Simulation summary

| Crystal | Space group | System | Method | Volume per atom [A^3/atom] | measured |
|---|---|---|---|---|---|
| HfNbVTiSi8 | Amm2 | 2 + 2 superlattice | SevenNet-l3i5 (machine-learned potential) | 15 | - |
| ZnCdTe2 | P3m1 | 4 + 4 superlattice | MACE-MPA-0 (machine-learned potential) | 33 | - |
| Zr3CN | R-3, no. 148 | - | DFT (PBEsol) | 15 | - |
| AlInGa2Sb4 | P2221, no. 17 | (2,2) superlattice | DFT (PBEsol) | 24 | - |
| Cs2CdPbF6 | R-3m, no. 166 | (2,2) superlattice | DFT (PBEsol) | 20 | - |
| FeCoB2 | Amm2, no. 38 | - | DFT (PBEsol) | 8 | - |
| B2 CuPd | Pm-3m, no. 221 | (1,1) superlattice | DFT (PBE) | 14 | CuPd (Pm-3m): volume = 13.34 Å³/atom (diffraction) |
| BaEuCoAgAs2 | Pmm2, no. 25 | (1,1) superlattice | DFT (PBEsol) | 23 | - |
| face-centered cubic metallic silver | - | - | SCAN | 17 | volume = 17.05 Å³/atom (293 K, diffraction) |
| HgPbMg2Se4 | P3m1 | 1 + 1 superlattice | DFT (PBEsol) | 30 | - |
| TaNbCS | Imm2, no. 44 | - | PET-OMAD-S (machine-learned potential) | 13 | - |
| rock-salt ScN | Fm-3m | - | SevenNet-l3i5 (machine-learned potential) | 11 | volume = 10.94 Å³/atom (diffraction) |
| GaInNAs | P3m1, no. 156 | - | DFT (PBE) | 20 | - |
| ordered Cd0.5Hg0.5Se | P3m1, no. 156 | (1,1) superlattice | DFT (PBEsol) | 29 | - |
| chalcopyrite zinc tin diarsenide | - | - | DFT (r2SCAN) | 25 | volume = 25.04 Å³/atom (diffraction) |
| zinc blende gallium monoarsenide | - | - | DFT (PBE) | 24 | volume = 22.59 Å³/atom (diffraction) |
| MgZnSi2O6 | P2/m, no. 10 | (2,2) superlattice | rigid-ion Morse (force field) | 11 | - |
| Ti2AlBi | Pmma, no. 51 | - | DFT (PBE) | 19 | - |
| CoPdNi2Ge2Si2 | Pm | 2 + 2 superlattice | PET-OMat-S (machine-learned potential) | 14 | - |
| Ti2CoRuPt2Cu2 | Pmmm, no. 47 | (1,1) superlattice | DFT (PBEsol) | 13 | - |
| MgZnO2 | P-4m2 | 1 + 1 superlattice | PET-MAD-S 1.6 (machine-learned potential) | 12 | - |
| AlBNAs | P-6m2, no. 187 | - | PBE+D3(BJ) | 15 | - |
| MoWGe2Si2 | P4mm | 2 + 2 superlattice | DFT (LDA) | 14 | - |
| ThAg2 | P6/mmm, no. 191 | - | DFT (r2SCAN) | 23 | volume = 22.65 Å³/atom (diffraction) |